1. Y3Ir2Ga2Sb2 [C2/m]: GGA-PBEsol E_f -0.77 eV atom⁻¹
2. ordered InP0.8Sb0.2 [I-4, no. 82]: GGA-PBE (remark: doubtful: it includes the strain energy of another functional's geometry) E_f -0.21 eV atom⁻¹
3. O2SnZn [P4mm, no. 99]: rev-vdW-DF2 E_f -1.29 eV atom⁻¹
4. ordered Mg0.75Zn0.25S [Pm-3m, no. 221]: GGA-PBE E_f -1.19 eV atom⁻¹
5. HgSCl [P21/m]: PET-OMat-S+D3(BJ) (machine-learned potential) E_f -0.40 eV atom⁻¹
6. AgNa7O4 [R-3m, no. 166]: PBE+D3(BJ) (remark: doubtful: it includes the strain energy of another functional's geometry) E_f -0.91 eV atom⁻¹
7. GeS8SiSn2 [Pmmm, no. 47]: GGA-PBEsol E_f -0.19 eV atom⁻¹
8. Au3Ba2LaO7 [Pmmm, no. 47]: r²SCAN E_f -1.71 eV atom⁻¹
9. HfTiO4 [P4/mmm]: MS2 (remark: doubtful: it includes the strain energy of another functional's geometry) E_f -3.30 eV atom⁻¹; vs measured: HfTiO4 (orthorhombic alpha-PbO2 type, disordered, Pbcn): formation enthalpy = -2034 kJ/mol, or -3.513 eV/atom (powder, 298 K, oxide-melt solution calorimetry with tabulated oxide enthalpies)
10. SnSb2O6 [R3]: GGA-PBEsol E_f -1.28 eV atom⁻¹
11. CaClSb [Fmmm, no. 69]: PET-MAD-S 1.6 (machine-learned potential) E_f -1.49 eV atom⁻¹
12. Cd4Hg2S3Se3 [P3m1, no. 156]: GGA-PBE (remark: doubtful: it includes the strain energy of another functional's geometry) E_f -0.50 eV atom⁻¹
13. Fe2PtNi [Cmmm]: r²SCAN (remark: doubtful: it includes the strain energy of another functional's geometry) E_f -0.19 eV atom⁻¹
14. C4Ta3Zr [C2/m, no. 12]: PET-OMat-S (machine-learned potential) E_f -0.73 eV atom⁻¹
15. AlFe2InSc4 [Pmmm, no. 47]: GGA-PBEsol (remark: doubtful: it includes the strain energy of another functional's geometry) E_f -0.34 eV atom⁻¹
16. Si7C4Ge3 [R3m]: rSCAN (remark: doubtful: it includes the strain energy of another functional's geometry) E_f 0.22 eV atom⁻¹
17. Si2TiW [Pmc21, no. 26]: PET-OMat-S (machine-learned potential) E_f -0.39 eV atom⁻¹
18. NiPdRuSi6 [P3m1, no. 156]: PET-OMat-S (machine-learned potential) E_f -0.30 eV atom⁻¹
19. Li8O6Zr [R-3, no. 148]: SevenNet-l3i5+D3(BJ) (machine-learned potential) E_f -2.31 eV atom⁻¹; vs measured: formation enthalpy = -3564.8 kJ/mol (298 K)
20. δ-TiH2 [Fm-3m]: GGA-PBEsol E_f -0.59 eV atom⁻¹; vs measured: formation enthalpy = -144.4 kJ/mol (powder, experimental value quoted from a compilation)
21. CMnNb [I-4m2, no. 119]: GGA-PBEsol E_f -0.08 eV atom⁻¹
22. HfTaW4 [F-43m, no. 216]: vdW-DF-C09 (remark: doubtful: it includes the strain energy of another functional's geometry) E_f -0.03 eV atom⁻¹
23. Cd5S3SeTe [Imm2, no. 44]: rev-vdW-DF2 (remark: doubtful: it includes the strain energy of another functional's geometry) E_f -0.62 eV atom⁻¹
24. Al4LaRh6Y [P6/mmm, no. 191]: GGA-PBE E_f -0.89 eV atom⁻¹